When Ta5Ru6Zn [Cmmm] is calculated with r²SCAN, the Ta 5d projected DOS at the Fermi level (states/eV per Ta atom) is 0.91, the Ru 4d projected DOS at the Fermi level (states/eV per Ru atom) is 0.76 and the Zn 3d projected DOS at the Fermi level (states/eV per Zn atom) is 0.006.
When CaRh<sub>2</sub>GaP [I4mm] is calculated with r²SCAN, the K<sub>0</sub> is 118 GPa.
We ran r2SCAN+rVV10 on YIn<sub>2</sub>Bi [P4/mmm] and found that its ρλ along the worst axis is 12.5 ×10⁻¹⁶ Ω m².
When Ti<sub>2</sub>CuZn<sub>3</sub> [Fmmm] is calculated with r²SCAN, the average QTAIM charge of Ti is 1.24 e, the average QTAIM charge of Cu is -0.75 e and the average QTAIM charge of Zn is -0.57 e.
When Cd<sub>2</sub>Sn<sub>2</sub>AsP<sub>3</sub> [C2] is calculated with r2SCAN+rVV10 shifted to the HSE06 gap, the n(0) is 3.26, the ion-clamped dielectric constant is 10.6, the real refractive index (589 nm) is 3.87, the optical birefringence (λ → ∞) is 0.030, the 589 nm birefringence is 0.069 and the direct optical absorption onset E<sub>onset</sub> at 1 μm⁻¹ is 1.10 eV.
When MoP [P-6m2] is calculated with r²SCAN, the K<sub>0</sub> is 230 GPa. In experiments on it, the bulk modulus is 213 GPa (WC-type hexagonal, powder, 300 K, high-pressure synchrotron XRD).
When Sc<sub>4</sub>MnRh<sub>5</sub> [P4/mmm] is calculated with r²SCAN, the net magnetization is 0.34 T and the spin polarization at the Fermi level is 12 %.
We ran r²SCAN on CuNiRhS<sub>4</sub> [Imma] and found that its electronic density of states at the Fermi level N(E<sub>F</sub>) is 0.31 per eV per atom.
We ran r²SCAN on Zr3Zn2Al4 [C2/m] and found that its reflection dip wavelength λ<sub>dip</sub> is 440 nm and its dip reflectivity R<sub>dip</sub> is 44 %.
When NaSr<sub>3</sub>Mg<sub>8</sub> [R3m] is calculated with r²SCAN, the bare conduction-electron plasma energy E<sub>p</sub> is 3.97 eV, the lowest plasmon frequency is 9.41 eV, the quasi-static Q<sub>LSPR</sub> (−ε<sub>1</sub>/ε<sub>2</sub>) at 633 nm is 1.9, the percentage of solar radiation absorbed by an opaque slab is 22 %, the T<sub>lum</sub> (film thickness 10 nm) is 45 % and the width of the energy range where the principal components of Re ε differ in sign is 0.00 eV.
When Nd<sub>3</sub>Ag<sub>4</sub>Sn<sub>4</sub> [Immm] is calculated with r²SCAN, the average interband ε₂ between 800 and 2500 nm is 21.
We ran r²SCAN on Sc<sub>3</sub>SbPO [P2<sub>1</sub>/m] and found that its phosphorus 3p occupation number per atom is 4.1, its phosphorus 3p band centre (filled states only, Fermi level at zero) is -3.39 eV, its oxygen 2p occupation number per atom is 4.9 and its oxygen 2p band centre (filled states only, Fermi level at zero) is -6.09 eV.